Computed values

Calculations on stannite Cu2ZnSiTe4 with Boltzmann equation in r²SCAN+rVV10 yield a fraction of the phonon thermal conductivity carried by interband tunneling at 300 K (r2SCAN BTE) of 1.10 %, a ratio of κ_L in the most conductive direction to that in the least conductive at 300 K (Boltzmann transport, r²SCAN) of 1.24, a smallest eigenvalue of the κ_L tensor at 300 K (r2SCAN-BTE) of 8.02 W m-1 K-1, a mean relative spectral width of the phonon modes at 300 K from Boltzmann transport theory at the r²SCAN level of 1.06 % and an isotropically averaged lattice contribution to the thermal conductivity at 300 K (vdW-corrected r2SCAN) of 9.29 W m-1 K-1.
With r²SCAN+D4, we obtain for Bi2SeS2 (space group #166) a bulk modulus K of 32 GPa.
With DFT (r2SCAN), we obtain for Sr3TeO6 (space group P21/c) a modulus of rigidity of 54 GPa and a Young's modulus of 140 GPa.
With r²SCAN+rVV10, we obtain for Cu3InTe4 (space group #115) a bulk modulus K of 58 GPa.
With DFT (r2SCAN), we obtain for YTiB4 (space group #65) a largest atomic magnetic moment of 0.26 Bohr magnetons, a μ_0M_s of 0.09 T, a Fermi-level spin polarization magnitude of 31 % and an energy advantage of parallel spin alignment over the best alternative arrangement of 6 meV per magnetic atom.
With the Bethe-Salpeter equation for an X-ray absorption spectrum (on r²SCAN's bands), we obtain for Mg2Ge3O8 (space group #12) (remark: at one of O's 3 sites) a BSE absorption cross-section at the first O K-edge peak of 2.29 Mb.
Calculations on Fe4Co5 (110) (space group #139) with DFT (r2SCAN) yield a γ_surf of 2.47 J/m2.
Calculations on PbTi2O5 (space group #59) with hybrid DFT (HSE06) yield a net magnetic moment μ of 0.00 μB per atom.
Calculations on TaVO4 (space group #109) with DFT (r2SCAN) yield a crystal density of 7.42 g/cc, an energy above the lowest-energy combination of other phases of -35 meV per atom and a cohesive energy of 6.94 eV/atom.
With r²SCAN+rVV10, we obtain for BaAl2Te4 (space group P4/nbm) an E_form of -1.06 eV/atom.
With DFT (r2SCAN), we obtain for YPtAl (space group #62) a modulus of rigidity of 37 GPa and a Young's modulus of 100 GPa.
Calculations on CaMnO3 (space group R-3) with r²SCAN+U yield a modulus of rigidity of 66 GPa and a Young's modulus of 173 GPa.
With r²SCAN+rVV10, we obtain for Si8Te7Se (space group R3m) a thermal-conductivity-weighted median phonon mean free path at 300 K from r2SCAN BTE calculations of 32.4 nm and a four-phonon contribution to the total scattering rate of heat-carrying phonons at 300 K (BTE, r2SCAN) of 6.7 %.
With Boltzmann equation in r²SCAN, with Pt's mass set to 106.4, we obtain for half-Heusler TiPtSn (temperature: 300, mass of: Pt, mass: 106.4) an average lattice thermal conductivity at 300 K (BTE, r2SCAN) with the atomic mass of one element changed of 17.89 W m-1 K-1, a largest principal value of the r2SCAN BTE lattice thermal conductivity tensor at 300 K with the mass of one element artificially altered of 17.89 W m-1 K-1, a lattice thermal conductivity along the least conductive direction at 300 K (BTE, r2SCAN, one element's atomic mass modified) of 17.89 W m-1 K-1, a κ_L,max/κ_L,min at 300 K (r²SCAN, BTE, mass of one element modified) of 1.00, a direction-averaged κ_L at 300 K without isotope scattering (r2SCAN phonon BTE, modified atomic mass for one element) of 18.40 W m-1 K-1 and a mean relative phonon linewidth at 300 K (BTE, r2SCAN, one element's mass changed) of 0.56 %.
With r²SCAN+rVV10, we obtain for K5Te3 (space group #87) a bulk modulus K of 18 GPa.
Calculations on Nb3As (210) (space group #86) with DFT (r2SCAN) (remark: perhaps lowered by a distortion) yield a γ_surf of 2.05 J/m2.
With DFT (r2SCAN), we obtain for Gd3Pd4 (14-50) (space group #148) a workfunction of 3.42 eV.
Calculations on KAs (space group #19) with strained cells' levels (r²SCAN, without spin-orbit coupling) yield a deformation potential E_def of the valence band of 1.0 eV.
With DFT (r2SCAN), we obtain for Li4Ta3NbO12 (space group #146) a κ_lat along the a axis at 300 K from the phonon Boltzmann equation in r2SCAN of 4.28 W m-1 K-1, a phonon thermal conductivity along b at 300 K from r²SCAN Boltzmann transport calculations of 4.28 W m-1 K-1, a lattice thermal conductivity along the c axis at 300 K (BTE, r2SCAN) of 5.19 W m-1 K-1, a thermal-conductivity-weighted median phonon mean free path at 300 K from r2SCAN BTE calculations of 23.6 nm, a direction-averaged phonon thermal conductivity of the isotopically pure crystal at 300 K from the Boltzmann transport equation with r2SCAN of 4.60 W m-1 K-1 and a four-phonon contribution to the total scattering rate of heat-carrying phonons at 300 K (BTE, r2SCAN) of 6.0 %.
Calculations on HgZnS2 (space group R3m) with hybrid DFT (HSE06) yield a calculated smallest direct gap of 1.39 eV, a crystal density of 6.00 g/cc and an energy above the lowest-energy combination of other phases of 33 meV per atom.
Calculations on Zr6BI12 (space group #148) with r²SCAN+rVV10 yield a V/N of 32.6 Å3/atom. When it is measured, the volume is 32.05 Å³/atom (diffraction).
Calculations on La2MgIn8 (113) (space group #123) with DFT (r2SCAN) yield a workfunction of 3.80 eV.
Calculations on CdPbGeAsP (space group #1) with hybrid DFT (HSE06) yield a crystal density of 6.61 g/cc and an energy above the lowest-energy combination of other phases of 138 meV per atom.
Calculations on the (211) surface of Hf3Si2 (space group P4/mbm) with DFT (r2SCAN) yield a γ_surf of 2.11 J/m2.